First-principles data

Mo<sub>2</sub>Ru<sub>3</sub>Al (#65) was studied in SevenNet-l3i5 (machine-learned potential), where its lowest zone-center optical phonon frequency (negative if imaginary) equals 20.90 cm⁻¹. NaSrAlH6 (F-43m) was studied in GGA-PBEsol (remark: without LO-TO splitting), where its ω<sub>max</sub>(Γ) equals 1508 cm⁻¹. MgCdPt<sub>2</sub>In<sub>2</sub> (#115) was studied in GGA-PBEsol, where its B<sub>0</sub> equals 98 GPa. Within r²SCAN, Ra2ZrSnO6 (Fm-3m) (+2% biaxial strain in the (001) plane) is found to have an E<sub>strained</sub> − E<sub>unstrained</sub> of 10.92 meV atom⁻¹ and a mean in-plane stress σ<sub>∥</sub> (positive = tensile) of 5.631 GPa. Within GGA-PBEsol, cubic YOF (#216) is found to have a lowest zone-center optical phonon frequency (negative if imaginary) of 265.7 cm⁻¹, a lattice thermal conductivity (κ<sub>xx</sub> + κ<sub>yy</sub> + κ<sub>zz</sub>)/3 at room temperature of 13.17 W/(m K) and an average lattice thermal conductivity of the isotopically pure crystal at room temperature of 13.17 W/(m K). TiClBr<sub>3</sub> (#9) was studied in HSE06+D3(BJ), where its calculated minimum direct band gap equals 2.840 eV. Within DD-r2SCANH+SOC, Mg2Zn2STeSe2 (Pmm2) is found to have a calculated bandgap energy of 2.87 eV. Within GGA-PBEsol, Mg<sub>2</sub>Y<sub>3</sub>Zn (#164) is found to have a D(E) averaged from about 0.2 eV below to about 0.2 eV above E<sub>F</sub> of 1.172 states/eV per atom, a G<sub>VRH</sub> of 25.28 GPa, an E<sub>Hill</sub> of 64.68 GPa, a single-crystal elastic constant C11 of 94.28 GPa, a single-crystal elastic constant C12 of 32.49 GPa and a single-crystal elastic constant C13 of 20.41 GPa. Within r2SCAN+rVV10, TeBiI (#156) is found to have a formation enthalpy of -0.54 eV/atom. In the lab, it shows a formation enthalpy of -82.58 kJ/mol (298 K, EMF data of Aliev and Babanly 2008). Mg<sub>2</sub>Y<sub>2</sub>AgAu<sub>3</sub> (#107) was studied in r²SCAN, where its D(E) averaged from about 0.2 eV below to about 0.2 eV above E<sub>F</sub> equals 0.477 states/eV per atom. Within vdW-DF3-opt1, CdCo<sub>2</sub>P<sub>2</sub> (#139) (ε<sub>biax</sub> = +1.5% in the (100) plane) (remark: without LO-TO splitting) is found to have an ω<sub>max</sub>(Γ) of 440 cm⁻¹. Ag<sub>2</sub>BiAsO<sub>6</sub> (#5) (-1.2% [100] uniaxial strain) was studied in r²SCAN, where its cell parameter a equals 5.314 Å, its b lattice parameter equals 9.208 Å, its cell parameter along the c axis equals 6.151 Å, its density ρ equals 7.213 g/cm^3, its mean NN distance equals 1.971 Å and its distance from bismuth to the closest atom in its first coordination shell equals 2.109 Å. Within GGA-PBEsol, ZnAl<sub>2</sub>Se<sub>4</sub> (#111) is found to have a formation enthalpy of -0.79 eV/atom. KAgAlGaS<sub>4</sub> (#82) was studied in r²SCAN, where its formation enthalpy equals -0.95 eV/atom. BeZn<sub>4</sub>SeTe<sub>4</sub> (#44) (ε<sub>biax</sub> = +1.5% in the (001) plane) was studied in LDA, where its calculated minimum direct band gap equals 1.207 eV. Within PBEsol+D3(BJ), NaAuF<sub>2</sub> (#194) is found to have a formation enthalpy of -1.42 eV/atom.